With GFN1-xTB (tight binding), we obtain for fluorite-type CoSi₂ (Fm-3m) (+0.8% (001) biaxial strain) a lowest optical phonon at the zone centre (negative if imaginary) of 294.6 cm⁻¹. With r2SCAN+rVV10, we obtain for a 2D sheet of NiC₂N₂S₂ a magnetic moment of 0.29 μB per atom. Calculations on CrAl₅ intermetallic (R-3c) with PET-OMat-S (machine-learned potential) yield a shear modulus (Hill average) of 66.26 GPa, a Young's modulus (Hill average) of 161.4 GPa, an elastic constant C11 of 169.4 GPa, an elastic constant C12 of 40.98 GPa, an elastic constant C13 of 64.45 GPa and an elastic constant C33 of 185.5 GPa. Calculations on wurtzite AlN (P63mc) (-2.4% biaxial strain in the (0001) plane, other dimensions held) with DFT (LDA) yield a lowest optical phonon at the zone centre (negative if imaginary) of 229.4 cm⁻¹. Calculations on Tl₂Ag₂AsCl (Pmn2₁) (under uniaxial strain of -1% in the [001] direction) with PET-MAD-S 1.6 (machine-learned potential) yield a volume of 27.9 Å³ per atom. With rev-vdW-DF2+U, we obtain for the hafnium titanium oxide Hf₃TiO₈ (Pmmm) (remark: doubtful: it includes the strain energy of another functional's geometry) an energy relative to the Immm order of 5.737 meV/atom. With DFT-PBEsol, we obtain for the titanium niobium aluminum carbide TiNbAlC (P-6m2) a density of states within about 0.2 eV of the Fermi level of 0.340 states/eV per atom, a shear modulus (Hill average) of 119.3 GPa, a Young's modulus (Hill average) of 289.5 GPa, an elastic constant C11 of 329.1 GPa, an elastic constant C12 of 96.49 GPa and an elastic constant C13 of 95.82 GPa. With PET-OMat-S (machine-learned potential), we obtain for ZnGa2Se4 (Aem2) a volume of 25.2 Å³ per atom. Calculations on the indium gallium phosphide In₅GaP₆ (P3m1) with DFT-PBE yield an electron effective mass of 0.05 electron masses. With DFT (LDA), we obtain for the lanthanum bismuth iron oxide LaBi₂FeO₆ (R3) (remark: doubtful) an electron effective mass of 3.38 electron masses. Calculations on TiWNb₅Ru₇ intermetallic (Amm2) with DFT-PBE yield a density of states within about 0.4 eV of the Fermi level of 0.934 states/eV per atom. Calculations on ZrBa₂GeO₆ (Amm2) with r2SCAN+rVV10 yield a volume of 13.7 Å³ per atom. With GW (G0W0@PBE), we obtain for 1T-HfSe₂ (applied [11-20]–[0001] shear of +4.5%) a theoretical smallest direct gap of 2.022 eV. Experimentally, unstrained HfSe2 (1T, P-3m1) has a smallest direct gap of 2.02 eV (reflectivity). With SevenNet-0 (machine-learned potential), we obtain for ScBAs₂ (Amm2) a volume of 18.2 Å³ per atom. With DFT-r2SCAN, we obtain for ZrCr₂CN₂ (I4mm) (under biaxial strain of -3.6% in the (001) plane, other dimensions fixed) a mean distance to the nearest neighbour of 2.046 Å, a shortest distance from Cr to its first shell of neighbours of 1.973 Å and a longest distance from Cr to its first shell of neighbours of 2.212 Å. With PW91, we obtain for the gallium phosphide GaP a volume of 20.8 Å³ per atom. Measurements on it find a volume of 20.24 Å³/atom (diffraction). With MACE-MPA-0 (machine-learned potential), we obtain for CdCoAl₄ intermetallic (Pmma) a bulk modulus of 82 GPa. With BLYP, we obtain for W6IrPt (P4/mmm) a formation energy of 0.02 eV per atom. Calculations on a 2D sheet of tin sulfide SnS₂ (+3% in-plane biaxial strain) with DFT (LDA) yield an electron effective mass of 0.38 electron masses. With DFT-PBEsol, we obtain for Sn2Si2CGe3 (R3m) (-3% biaxial strain in the (0001) plane) a density of states within about 0.2 eV of the Fermi level of 0.150 states/eV per atom, an energy relative to the unstrained cell of 21.59 meV/atom and a mean in-plane stress, positive in tension of -5.347 GPa. With DFT-PBE, we obtain for rock-salt ScN (Fm-3m) (remark: without LO-TO splitting) a highest zone-center phonon of 283 cm⁻¹. When ScN (Fm-3m) is measured, the highest zone-centre phonon is 340.7 cm⁻¹ (film, spectroscopic ellipsometry). Calculations on a 2D sheet of hafnium vanadium sulfide HfVS₄ with DFT-PBEsol yield a density of states within about 0.2 eV of the Fermi level of 0.470 states/eV per atom, a spin polarisation near the Fermi level of 80.80 % and a largest spin moment on one atom of 0.964 μB. Calculations on the barium strontium hafnium oxide BaSrHf₂O₆ (P4/mmm) (P4/mmm chemical order, 33% hetero-pairs) with DFT-PBEsol yield a volume of 14.0 Å³ per atom. With PET-MAD-S 1.6 (machine-learned potential), we obtain for SrZrO3 (Pm-3m) (at 5 GPa) (remark: without LO-TO splitting) a highest zone-center phonon of 600 cm⁻¹. With DFT-PBEsol, we obtain for SnSi₂Ge₃ (P3m1) (under uniaxial strain of +1.6% in the [1-100] direction) a lattice constant a of 4.098 Å, a lattice constant c of 9.959 Å, a density of 4.551 g/cm³, a mean distance to the nearest neighbour of 2.456 Å, a shortest distance from Ge to its first shell of neighbours of 2.393 Å and a longest distance from Ge to its first shell of neighbours of 2.566 Å. With PBEsol+U, we obtain for the lanthanum silver titanium oxide LaAgTi₂O₆ (P4/mmm) (+3.6% (001) biaxial strain) a hole mass (harmonic mean over directions) of 1.826 m_e, an energy relative to the unstrained cell of 30.23 meV/atom and a mean in-plane stress, positive in tension of 10.81 GPa. Calculations on the scandium gallium aluminum oxide ScGaAl₂O₆ (R3) (R3 chemical order, 50% hetero-pairs) with DFT-PBE yield a hole mass (harmonic mean over directions) of 2.250 m_e. With DFT-PBE, we obtain for Ag (+3.6% axial strain along [110] at fixed cross-section) a uniaxial stress, positive in tension of 4.215 GPa. Calculations on the tungsten germanide WGe (Pmma) with DFT (LDA) yield a density of states within about 0.2 eV of the Fermi level of 0.924 states/eV per atom. With DFT-PBEsol, we obtain for the scandium indium oxide ScInO₃ (R32) a theoretical band gap of 2.84 eV. Calculations on the lithium silver fluoride Li₄AgF₅ (C2/m) with PET-MAD-S 1.6+D3(BJ) (machine-learned potential) yield a volume of 9.5 Å³ per atom. Calculations on t-Te with PBEsol+D3(BJ) (remark: without LO-TO splitting) yield a highest zone-center phonon of 128 cm⁻¹. Experimentally, Te (P3121) has a highest zone-centre phonon of 141.2 cm⁻¹ (powder, Raman).